r²SCAN run on Cd3Zn2SSe4 in R3m finished: ΔH_f = -0.78 eV/atom
optPBE-vdW run on IrF4 in Fdd2 finished: DOS within ~0.2 eV of E_F = 0.683 states/eV per atom, spin polarization P close to the Fermi level = -93.54 %, maximum local spin moment = 0.662 μB
r²SCAN run on Zr2SnS6 in P-3m1 (remark: doubtful: it includes the strain energy of another functional's geometry) finished: ΔH_f = -1.38 eV/atom
MACE-MPA-0 (machine-learned potential) run on V5MoRu4 in P4/mmm finished: minimum optical phonon frequency ω_min at the Γ point (imaginary modes negative) = 65.86 1/cm
GGA-PBEsol run on Pd4Ag5 in Immm finished: minimum optical phonon frequency ω_min at the Γ point (imaginary modes negative) = 71.30 1/cm
PET-OMat-S (machine-learned potential) run on In2Ga3Al2As7 in R3m finished: minimum optical phonon frequency ω_min at the Γ point (imaginary modes negative) = 28.72 1/cm
r²SCAN run on Hf5Pd in Cmmm, +0.5% uniaxial strain along [100] finished: volume = 20.7 Å3/atom
GGA-PBEsol run on YBiS in P4/nmm finished: volume = 24.7 Å3/atom
r²SCAN run on Ti4GeN2 in Cmcm, +3% uniaxial strain along [100] finished: maximum first-shell Ti–neighbour separation r_max = 2.227 angstrom, mean lateral strain ε_lat = -0.897 %
MACE-MPA-0 (machine-learned potential) run on 87R-SiC, -1.5% uniaxial strain along [1-100] finished: volume = 10.5 Å3/atom; vs observed: unstrained SiC (R3m): volume = 10.34 Å³/atom (diffraction)
SevenNet-0+D3(BJ) (machine-learned potential) run on CSe2 in P42/mnm finished: volume = 31.2 Å3/atom
HSE run on Rb2Li2SeTe in P4mm finished: ΔH_f = -1.23 eV/atom
GGA-PBEsol run on MgLa2 in I4/mmm, at 3 GPa finished: volume = 28.7 Å3/atom
GGA-PBEsol run on Cu4P2O9 in Pnma (remark: doubtful) finished: ΔH_f = -1.35 eV/atom
DFT-LDA run on TiPtIn in P-62m finished: calculated E_g = 0.00 eV
DFT-LDA run on CrPd2Ag in P4/mmm finished: calculated E_g = 0.00 eV